Computed values

WMo3S8 in Imm2, +3% biaxial strain in the (010) plane by GFN1-xTB (tight binding) → conduction-band effective mass 0.73 m_0
Ga4Al2P5As in Cm, +2% (001) biaxial strain by DFT (r2SCAN) → conduction-band effective mass 0.29 m_0
yttrium(III) oxide in P21/m, -0.75% (010) biaxial strain by DFT (LDA) → conduction-band effective mass 0.95 m_0
B-tantalum(V) oxide in C2/c, 6 GPa by DFT (r2SCAN) → conduction-band effective mass 1.53 m_0
ScAlO3 in R3c by MS2 (remark: doubtful) → conduction-band effective mass 2.80 m_0
beta-cuprous chloride, +1.6% [1-100] uniaxial strain by revPBE → conduction-band effective mass 0.29 m_0; vs experiment: unstrained CuCl (F-43m): electron mass = 0.41 m_e
manganese dibromide in C2/m, -0.8% (001) biaxial strain by DFT (LDA) (remark: doubtful) → conduction-band effective mass 1.92 m_0
Sc4InAl2GaN8 in P2/m by r2SCAN+rVV10 → conduction-band effective mass 0.32 m_0
Sn3Ge3N8 in R-3m, +2.25% (0001) biaxial strain by PBE+D3(BJ) → conduction-band effective mass 0.10 m_0
Mg3Zn2CdS3Se3 in P31m by PBEsol+U → conduction-band effective mass 0.16 m_0
Li8HfO6 in R-3, +1% (0001) biaxial strain by DFT-PBE (remark: doubtful) → conduction-band effective mass 1.58 m_0
Pb6Cd2S3Se5 in Pm by DFT (r2SCAN) (remark: doubtful) → conduction-band effective mass 0.18 m_0
alpha-gallia in R-3c, +1% [0001] uniaxial strain by DFT (r2SCAN) → conduction-band effective mass 0.25 m_0; vs experiment: Ga2O3 (alpha (corundum, rhombohedral), R-3c): electron mass = 0.297 m_e (film, in the basal plane, infrared ellipsometry)
bismuthyl bromide in Pnma by r2SCAN+D3(BJ) → conduction-band effective mass 0.59 m_0
BST 50/50 in P4/mmm by DFT (r2SCAN) → conduction-band effective mass 0.62 m_0
CdZnTe2 in P-4m2 by DFT-PBE → conduction-band effective mass 0.06 m_0
ZnCdGaSc3O8 in R3m by r2SCAN+D3(BJ) → conduction-band effective mass 0.34 m_0
zabuyelite (dilithium carbonate), -1.5% (100) biaxial strain by PBE+D4 → conduction-band effective mass 2.04 m_0
AlGa3O6 in R3, +1.6% biaxial strain in the (10-10) plane, other dimensions held by DFT-PBEsol → conduction-band effective mass 0.26 m_0
Bi4S3Te3, ultrathin sheet, in-plane uniaxial ε = +3%, ⊥ shortest lattice translation, other dimensions kept constant by DFT (LDA) → conduction-band effective mass 0.11 m_0
GaAl3P2As2 in Pm by DFT (LDA) → conduction-band effective mass 0.17 m_0
SrAl2HfO6 in R32, on the lattice of BaAl2HfO6 by r2SCAN+rVV10 → conduction-band effective mass 0.65 m_0
SnCO4 in Cc by RPBE (remark: doubtful: it relaxed to a cell whose proportions differ from the given one's by over 8%) → conduction-band effective mass 0.69 m_0
Ge5Si11 in Pm by DFT-PBE (remark: doubtful: the gap is so narrow that the bands may be inverted) → conduction-band effective mass 0.29 m_0